formula & space group & system & theory & remark & result & experimental value \\
\hline
ordered In$_{0.75}$Ga$_{0.25}$ & Cmmm & (100) in-plane biaxial strain of -1.5% & DFT (PBEsol) & - & density of states within about 0.2 eV of the Fermi level 0.396 states/eV per atom; mean in-plane stress, positive in tension -1.354 GPa & - \\
CoPt$_{2}$Ni$_{3}$Si$_{6}$ & P4mm & - & r2SCAN meta-GGA & - & density of states within about 0.4 eV of the Fermi level 0.238 states/eV per atom & - \\
ordered W$_{0.5}$Mo$_{0.5}$Zn$_{6}$ & R$\bar{3}$m & (0001) in-plane biaxial strain of -1.5% & DFT (PBEsol) & - & magnetic moment 0.00 μB/atom & - \\
BiSbO$_{4}$ (bismuth antimonate) & P$\bar{4}$m2 & external pressure of 12 GPa & TPSS & - & density of states within about 0.2 eV of the Fermi level 0.145 states/eV per atom & - \\
CaHfNi$_{10}$ & P6/mmm & - & DFT (PBEsol) & - & density of states within about 0.4 eV of the Fermi level 1.107 states/eV per atom; spin polarisation near the Fermi level -22.89 %; largest spin moment on one atom 0.301 μB & - \\
Ta$_{5}$VN$_{6}$ & Cm & - & r2SCAN meta-GGA & - & volume 11.0 Å³/atom & - \\
MnFeCo & P3m1 & - & DFT (PBEsol) & - & lattice constant a 2.420 Å; lattice constant c 5.947 Å; density 9.342 g/cm³; mean distance to the nearest neighbour 2.400 Å; shortest distance from Fe to its first shell of neighbours 2.390 Å; longest distance from Fe to its first shell of neighbours 2.455 Å & - \\
RuFeAl$_{2}$ & P4/mmm & - & DFT (PBE) & doubtful & largest spin moment on one atom 0.873 μB & - \\
A-gadolinium(III) oxide & - & uniaxial [1$\bar{1}$00] strain of -3% & SevenNet-0 (machine-learned potential) & - & volume 14.4 Å³/atom & unstrained Gd2O3 (Ia-3): volume 15.80 Å³/atom (293 K, diffraction) \\
NbZrTa$_{2}$Si$_{8}$ & Amm2 & - & MACE-MPA-0 (machine-learned potential) & - & lowest optical phonon at the zone centre (negative if imaginary) 92.50 cm⁻¹ & - \\
Cs$_{2}$Ti$_{3}$MnO$_{9}$ & C2/m & - & PBE+U & - & magnetic moment 0.00 μB/atom & - \\
GeTe & P63/mmc & - & DFT (PBE) & - & density 6.053 g/cm³; mean distance to the nearest neighbour 3.020 Å; lattice constant a 4.175 Å; lattice constant c 7.278 Å; shortest distance from Ge to another atom 3.020 Å & GeTe (R3m): density 6.14 g/cm³ \\
SnC & P63mc & -1.6% uniaxial strain along [1-100] & HSE06@PBE & - & calculated smallest direct gap 1.656 eV & - \\
fcc niobium dihydride & - & - & DFT (PBE) & - & volume 7.8 Å³/atom & volume 7.92 Å³/atom (diffraction) \\
CrCoCl3Br3 & R3 & - & DFT-LDA & - & largest spin moment on one atom 2.587 μB; hole mass (harmonic mean over directions) 3.013 m_e & - \\
HfNbIr2O8 & C2/m & +2% uniaxial strain along [001] & SCAN & - & density of states within about 0.4 eV of the Fermi level 0.273 states/eV per atom & - \\
Hf2ZrS6 & C2/m & -4.5% biaxial strain in the (001) plane & PET-OMat-S+D3(BJ) (machine-learned potential) & - & energy relative to the unstrained cell 32.52 meV/atom; mean in-plane stress, positive in tension -5.642 GPa & - \\
LiFeP & P4/nmm & +3% uniaxial strain along [001], other dimensions held & r2SCAN meta-GGA & doubtful & energy relative to the unstrained cell 3.973 meV/atom & - \\
pyrite-type iron ditelluride & Pa$\bar{3}$ & - & DFT-LDA & - & formation energy -0.11 eV/atom & FeTe2 (Pnnm): formation enthalpy -17.2 kcal/mol (298 K) \\
In5GaBi6 & P-4m2 & - & PET-OMAD-S (machine-learned potential) & - & lowest optical phonon at the zone centre (negative if imaginary) 24.12 cm⁻¹ & - \\
HgB$_{2}$TiO$_{6}$ & R$\bar{3}$ & - & SCAN & - & calculated smallest direct gap 2.869 eV & - \\
zincblende titanium monocarbide & F$\bar{4}$3m & - & DFT-LDA & - & volume 12.6 Å³/atom & TiC (Fm-3m): volume 10.13 Å³/atom (diffraction) \\
Sn$_{5}$Cu$_{3}$O$_{8}$ & P4mm & (001) in-plane biaxial strain of -1.5% & rev-vdW-DF2 & - & volume 16.3 Å³/atom & - \\
Pb$_{6}$S$_{5}$Se & P$\bar{6}$m2 & - & DFT (PBE) & - & hole mass (harmonic mean over directions) 0.288 m_e & - \\